Computed values

crystal & symmetry & system & method & E_f [eV atom⁻¹] & experiment \\
\hline
LaSc2N3 & P63/mmc, #194 & - & r²SCAN & -1.65 & - \\
W2B & I4/mcm & - & GGA-PBEsol & -0.30 & formation enthalpy -65.3 kJ/mol (tetragonal C16 CuAl2-type, 298 K) \\
Bi2PdHfSe6 & C2/m, #12 & - & r2SCAN+rVV10 & -0.67 & - \\
Zn4SnO5 & Pm, #6 & - & r2SCAN+rVV10 & -1.59 & - \\
CaAs2Se4 & P21/c, #14 & - & r²SCAN & -0.67 & - \\
SrAuSF & Cmme, #67 & - & r²SCAN & -2.26 & - \\
Rb3SmSb2 & Ia-3 & - & r2SCAN+rVV10 & -0.75 & - \\
CPN3 & R32 & - & r2SCAN+rVV10 & 0.00 & - \\
LiAgFeNbO5 & C2, #5 & - & r²SCAN & -1.99 & - \\
divanadium nitride (V2N) & P-3m1, #164 & - & r²SCAN & -1.03 & V2N (P-31m): formation enthalpy -264.5 kJ/mol (298 K) \\
GeSeS3 & R-3m & - & r2SCAN+rVV10 & 0.05 & - \\
NiPt2Zn & P4/mmm, #123 & - & r²SCAN & -0.36 & - \\
calcium hexafluorosilicate (CaSiF6) & Fm-3m, #225 & - & r2SCAN+rVV10 & -3.79 & CaSiF6 (tetragonal): formation enthalpy -2824 kJ/mol (298.15 K) \\
CaCrO2 & P4/mmm, #123 & - & r2SCAN+U & -2.58 & - \\
NiW2O6 & P21/c, #14 & - & r²SCAN & -2.02 & - \\
Gd2SnO4 & P21/c, #14 & - & r2SCAN+rVV10 & -3.10 & - \\
ScReAs3 & P21/m & no spin & r2SCAN+rVV10 & -0.54 & - \\
CrSn3P4 & P4/mmm, #123 & - & r2SCAN+rVV10 & -0.06 & - \\
SrHf2CoP4 & R3m, #160 & - & r²SCAN & -1.10 & - \\
Heusler Co2MnSi & Fm-3m & - & r²SCAN & -0.49 & formation enthalpy -169.6 kJ/mol (powder, 298 K, high-temperature direct synthesis calorimetry) \\
Co2Rh & I4/mmm, #139 & - & r²SCAN & -0.01 & - \\
Sr5Ti3Si16N28 & P-43m, #215 & - & r²SCAN & -1.31 & - \\
Rb7InGe8Te12 & R3, #146 & spin polarization neglected & r2SCAN+rVV10 & -0.49 & - \\
CdBe2O3 & P42/mnm & - & r²SCAN & -2.30 & - \\
ZrTaVO7 & P2/c, #13 & - & r2SCAN+rVV10 & -3.07 & - \\
YAgTa2Te6 & P-1, #2 & spin polarization neglected & r2SCAN+rVV10 & -0.63 & - \\
Pa2IrAl3 & P63/mmc, #194 & - & r²SCAN & -0.64 & - \\
Ge2SiP4 & P-42m & - & r2SCAN+rVV10 & -0.04 & - \\
zirconia (ZrO2) & P21/m, #11 & spin polarization neglected & r²SCAN & -3.72 & ZrO2 (monoclinic, P21/c): formation enthalpy -1080 kJ/mol (298 K) \\
titanium phosphide (TiP) & I41md, #109 & - & r2SCAN+rVV10 & -1.15 & TiP (P63/mmc): formation enthalpy -282.8 kJ/mol, or -1.466 eV/atom (298 K, relative to red phosphorus) \\
Mn2NiCuSb2 & F-43m, #216 & - & r²SCAN & -0.27 & - \\
Be2CON2 & P63mc, #186 & - & r2SCAN+rVV10 & -1.18 & - \\